At the PET-OMat-S (machine-learned potential) level, rhombohedral Mo₄W₂TaZr (space group R3̄m, no. 166) shows an elastic constant C44 of 95.46 GPa. At the bond-order (force field) level, wurtzite ZnTe (space group P63mc) shows an elastic constant C44 of 19.40 GPa, a Poisson's ratio (Hill average) of 0.337, a longitudinal speed of sound in a polycrystal of 3.868 km/s, a transverse speed of sound in a polycrystal of 1.916 km/s and an elastic Debye temperature of 212.4 K. Experimentally, ZnTe (F-43m) has a Poisson's ratio of 0.3 (isotropic average of measured elastic constants), a longitudinal speed of sound of 3.8 km/s (298 K) and a Debye temperature of 223 K. At the PET-OMat-S (machine-learned potential) level, trigonal Ti₄BNS₂ (space group P3̄m1, no. 164) shows an elastic constant C44 of 145.2 GPa. At the DFT (PBEsol) level, cubic SnAg₃ (space group Pm3̄m, no. 221) shows an elastic constant C44 of 33.26 GPa, a Poisson's ratio (Hill average) of 0.379, a longitudinal speed of sound in a polycrystal of 3.675 km/s, a transverse speed of sound in a polycrystal of 1.620 km/s and an elastic Debye temperature of 207.2 K.